## In₆S₇ (P2₁/m)
r2SCANh results
formation energy: -0.73 eV per atom

## monoclinic Ba₂TiO₄
r2SCANh results
formation energy: -3.31 eV per atom
expt.: formation enthalpy = -2243 kJ/mol

## NaCl-type SnTe
PET-OMATPES (a learned potential that was trained on r2SCAN), at its own relaxed structure and not DFT's results
formation energy: -0.27 eV per atom
expt.: formation enthalpy = -61.1 kJ/mol, or -0.317 eV/atom (cubic)

## cubic Rb₂SnBr₆
r2SCAN+rVV10 results
formation energy: -1.40 eV per atom

## ScF3 (Pm-3m)
revPBE+D3 results
formation energy: -3.85 eV per atom
expt.: formation enthalpy = -1629.2 kJ/mol (298 K)

## BaMn2P2 (I4/mmm)
PBE results
formation energy: -0.80 eV per atom

## Rb₂CO₃ (P2₁/c)
PBE0 results
formation energy: -1.80 eV per atom
expt.: formation enthalpy = -269.6 kcal/mol (298 K)

## monoclinic CsH₂PO₄ (P2₁/m)
revPBE+D3 results
formation energy: -1.79 eV per atom
expt.: formation enthalpy = -374 kcal/mol (298 K)

## γ-Ag₂WO₄ (Fd3̄m)
revPBE+D3 results
remark: D3 may have made this false
formation energy: -1.13 eV per atom
expt.: Ag2WO4 (phase not stated): formation enthalpy = -221.2 kcal/mol (298 K)

## hexagonal WC (P6̄m2)
r2SCANh results
formation energy: -0.18 eV per atom
expt.: formation enthalpy = -41 kJ/mol (simple hexagonal metal sublattice, 298 K)

## A15 Nb₃Au
revPBE+D3 results
formation energy: -0.11 eV per atom

## Heusler Ru₂HfSn
B3LYP results
formation energy: -0.76 eV per atom

## PrB₆ (Pm3̄m)
r2SCAN-L results
formation energy: -0.52 eV per atom

## rutile ZnF₂ (P4₂/mnm)
r2SCAN+rVV10 results
formation energy: -2.62 eV per atom
expt.: formation enthalpy = -764.4 kJ/mol, or -2.641 eV/atom (298 K, fluorine bomb calorimetry)

## zinc-blende GaP (F-43m)
RPBE results
formation energy: -0.43 eV per atom
expt.: formation enthalpy = -24.9 kcal/mol (sphalerite, 298 K, from cell with black phosphorus, emf)

## CsTmCdTe₃ (Cmcm)
HSE06, corrected for spin-orbit coupling results
formation energy: -1.24 eV per atom